DFT results

Task: estimate the LDA result for WTe2 (No. 31).
Answer: calculated VBM–CBM gap 0.0 eV
In the lab, WTe2 (Pmn21) shows a band gap of 0.07 eV (nanostructure, 1 layer, micro-focus laser ARPES at 30-40 K).

Q: What does rev-vdW-DF2 give for RuCu2Al6 (I4/mmm) (at 4.5 GPa)?
A: The calculated VBM–CBM gap is 0.0 eV.

Task: estimate the BLYP result for Sc3AlN4 (P4/mmm) (+2.4% uniaxial strain along [110]).
Answer: calculated VBM–CBM gap 0.3 eV

Task: estimate the revPBE result for ScGaN2 (No. 166).
Answer: calculated VBM–CBM gap 1.5 eV

Q: What does HSE06 give for a free-standing 2D crystal of ScSbSeTe2?
A: The calculated VBM–CBM gap is 1.7 eV.

Q: What does SCAN give for TiSi3O8 (Cmmm) (-2.4% biaxial strain in the (100) plane, other dimensions held)?
A: The calculated VBM–CBM gap is 2.5 eV.

Q: What does GW (G₀W₀@PBE) give for MgO (No. 225)?
A: The calculated VBM–CBM gap is 7.1 eV.
Experimentally, it has a band gap of 7.8 eV (magnesia).

Q: What does PBE+SOC give for CuAu-ordered InGaP2?
A: The calculated VBM–CBM gap is 1.1 eV.
In the lab, In0.5Ga0.5P (alloy) shows a band gap of 1.99 eV (13 K, direct).

Q: What does HSE06 give for Sn2Sb2Te5 (No. 1) (remark: doubtful: the step to a band edge, which was taken from another method's bands, may not hold here)?
A: The calculated VBM–CBM gap is 0.0 eV.

Task: estimate the PBE result for Ge4S2SeTe (No. 6).
Answer: calculated VBM–CBM gap 0.7 eV

Task: estimate the PBEsol result for MgCaO2 (No. 166) (+1% isotropic strain within the (11-20) plane).
Answer: calculated VBM–CBM gap 4.2 eV

Task: estimate the HSEsol result for TiSO5 (No. 62).
Answer: calculated VBM–CBM gap 3.6 eV

Q: What does HSE06 give for a free-standing 2D crystal of Al2SeS (-1.5% equibiaxial in-plane strain)?
A: The calculated VBM–CBM gap is 2.7 eV.

Task: estimate the HSE06 result for GeSiO4 (No. 9).
Answer: calculated VBM–CBM gap 5.9 eV

Task: estimate the GW (G₀W₀@PBE) result for hexagonal La2O3 (-1.6% isotropic strain within the (0001) plane).
Answer: calculated VBM–CBM gap 5.8 eV
In the lab, unstrained La2O3 (P-3m1) shows a band gap of 5.4 eV (single crystal, optical absorption edge).

Task: estimate the PW91 result for a free-standing 2D crystal of SnGeSe2 (+4.8% equibiaxial in-plane strain).
Answer: calculated VBM–CBM gap 1.4 eV